Sr4SbCl5 (Immm) by BLYP (remark: without LO-TO splitting) => maximum zone-center phonon frequency (no LO-TO splitting) 182 cm-1
Sn2Ge3S2Te3 (Cm) by DFT (PBEsol) (remark: without LO-TO splitting) => maximum zone-center phonon frequency (no LO-TO splitting) 232 cm-1
Mg2Sc2MoWO8 (C2/m), at 15 GPa by HISS (remark: not the ground state; without LO-TO splitting) => maximum zone-center phonon frequency (no LO-TO splitting) 740 cm-1
MnCoNiZn (F-43m) by HISS (remark: doubtful; without LO-TO splitting) => maximum zone-center phonon frequency (no LO-TO splitting) 249 cm-1
ScPt2Pb (Fm-3m), lattice parameters set to ScCo2Pb values by DFT (PBEsol) (remark: without LO-TO splitting) => maximum zone-center phonon frequency (no LO-TO splitting) 275 cm-1
chalcopyrite-type ZnSnP2, +0.8% [001] uniaxial strain by PET-OMat-S (machine-learned potential) (remark: without LO-TO splitting) => maximum zone-center phonon frequency (no LO-TO splitting) 341 cm-1
Na3H2F (I4/mmm) by DFT (PBEsol) (remark: without LO-TO splitting) => maximum zone-center phonon frequency (no LO-TO splitting) 876 cm-1
zinc-blende CdS (F-43m), +2% uniaxial strain along [001] by DFT (PBEsol) (remark: without LO-TO splitting) => maximum zone-center phonon frequency (no LO-TO splitting) 235 cm-1; vs lab value: CdS (F-43m): highest zone-centre phonon 246 cm⁻¹ (film, 4.1 nm, 100 K, in situ resonant Raman)